RbSbP2Se6 in #4
functional: r2SCAN
formation energy: -0.46 eV per atom

La3As2O8N3 in #1
functional: r2SCAN+rVV10
net magnetic moment: 0.00 μB per atom

Ti2CuBe3 in R-3m
functional: r2SCAN
formation energy: -0.23 eV per atom

rhombohedral BS, temperature: 300, carriers: holes, doping: 19
functional: AMSET in r2SCAN
Seebeck coefficient with 10¹⁹ holes per cm³ at 300 K by AMSET: 301 μV/K

Ca6SiN2Se in R32
functional: HSE06
volume: 21.7 Å³ per atom

Ti2CaLi2N4 in #142
functional: HSE06
calculated least direct gap: 3.49 eV

c-BN, (331) face
functional: r2SCAN
remark: may be polar
surface energy: 4.00 J/m²

LaB2C2 in #127
functional: r2SCAN
volume: 11.6 Å³ per atom
experiment: volume 11.55 Å³/atom (diffraction)

body-centered cubic Nb
functional: r2SCAN
spread of the superconducting gap over the Fermi surface in r2SCAN: 22 %
coherence length without defects in r2SCAN: 16 nm
London penetration depth without defects in r2SCAN: 34 nm
product of λ and the phonons' mean square energy in r2SCAN: 368 meV²
logarithmic mean energy of the phonons that couple in r2SCAN: 11.0 meV

CaBa3Br8 in #215
functional: r2SCAN+rVV10
volume: 35.9 Å³ per atom

NbHfP in #62
functional: r2SCAN, from the Fermi surface
mean plasma frequency: 3.40 eV

TiTl4O4 in #88
functional: r2SCAN
formation energy: -1.56 eV per atom

CaRbN in #129
functional: r2SCAN+rVV10
volume: 21.6 Å³ per atom

Cd2Ca2P2Te in #166
functional: r2SCAN+rVV10
volume: 24.7 Å³ per atom

Al3BC in P63/mmc
functional: r2SCAN
density: 2.85 g/cm³
cohesive energy: 5.11 eV/atom

OsCsO3N in #12
functional: PBE
calculated band gap: 3.01 eV